DFT results

rev-vdW-DF2 gives SnF3Br in Pmmn a theoretical minimum direct energy gap of 1.865 eV. HSE06 predicts that orthorhombic SrAu2GeO4 in I222, #23 (under uniaxial strain of -3% in the [010] direction) has a theoretical minimum direct energy gap of 2.034 eV, a strain energy Es of 6.049 meV per atom and a uniaxial stress (+ tensile, − compressive) of -3.700 GPa. r2SCAN50 predicts that monoclinic TiPt2S2Se4 in Cm, #8 has a theoretical minimum direct energy gap of 3.258 eV. PBEsol gives triclinic LuSeO3F in P-1, #2 ((001) in-plane biaxial strain of -1.5%, no out-of-plane cell relaxation) a theoretical minimum direct energy gap of 4.043 eV. HSE06 gives triclinic Sr2Se3 in P-1, #2 a theoretical minimum direct energy gap of 1.944 eV. PBEsol predicts that monoclinic LiNb13O33 in C2/m, #12 (sheared by +0.75% between the [100] and [010] axes) (remark: doubtful: the cells may differ in a second way, such as a distortion that only some of them made, so their differences needn't come from the stated change) has a theoretical minimum direct energy gap of 2.219 eV. PBEsol+D3(BJ) gives C7H7BrN2S in P-1 (at 2 GPa) a theoretical minimum direct energy gap of 3.157 eV. HSE06 predicts that tetragonal CaNiO2 in P4/mmm, #123 (remark: doubtful) has a theoretical minimum direct energy gap of 2.559 eV. PBE0 predicts that orthorhombic C3H20N4S10 in Fmm2, #42 has a theoretical minimum direct energy gap of 3.214 eV. rVV10 gives orthorhombic C10H6As4Se4 in Fmmm, #69 a theoretical minimum direct energy gap of 0.231 eV. r2SCAN predicts that orthorhombic Sn2MgO3 in Pmn2_1, #31 ((001) in-plane biaxial strain of +2%, no out-of-plane cell relaxation) has a theoretical minimum direct energy gap of 1.975 eV. r2SCAN+rVV10+SOC predicts that rhombohedral BaSrSbBr in R3m, #160 has a theoretical minimum direct energy gap of 1.323 eV. evGW0@r2SCAN gives monoclinic Pb2H7NS in Cc, #9 a theoretical minimum direct energy gap of 2.978 eV. PBEsol gives monoclinic Mg2ZnCdO4 in C2/m, #12 a theoretical minimum direct energy gap of 2.206 eV. r2SCAN0 gives orthorhombic Cd3Be2Se5 in Imm2, #44 a theoretical minimum direct energy gap of 3.101 eV. vdW-DF-cx predicts that ramsdellite titanium(IV) oxide in Pnma, #62 (under uniaxial strain of +3% in the [010] direction) has a theoretical minimum direct energy gap of 2.562 eV. Experimentally, unstrained TiO2 (anatase, I41/amd) has a smallest direct gap of 3.5 eV. HSE06 predicts that monoclinic digallium tetrabromide in C2/m, #12 has a theoretical minimum direct energy gap of 3.511 eV. GW (G₀W₀@HSE06) gives CAl4Cl6O in R3m (at 1 GPa) a theoretical minimum direct energy gap of 4.652 eV. HSE06 gives TlInO2 in Ima2 a theoretical minimum direct energy gap of 2.914 eV. HSE06 gives tetragonal Ca2ZrO4 in I4/mmm, #139 a theoretical minimum direct energy gap of 5.040 eV and a direction-averaged hole mass mh (harmonic mean) of 1.333 mₑ. HSE06 predicts that alpha-strontium monoaluminate ((100) plane strained biaxially by -1%) has a theoretical minimum direct energy gap of 6.091 eV. In experiments on unstrained SrAl2O4 (P21), the band gap is 6.5 eV. PBEsol predicts that monoclinic Ga2B3N5 in Cm, #8 ((010) plane strained biaxially by +0.75%) has a theoretical minimum direct energy gap of 3.520 eV. WC predicts that CuVF6 in R-3 has a theoretical minimum direct energy gap of 0.442 eV. r2SCAN+rVV10 gives rhombohedral silver gallium disulfide in R-3m, #166 a theoretical minimum direct energy gap of 1.691 eV. Measurements on AgGaS2 (I-42d) find a band gap of 2.7 eV.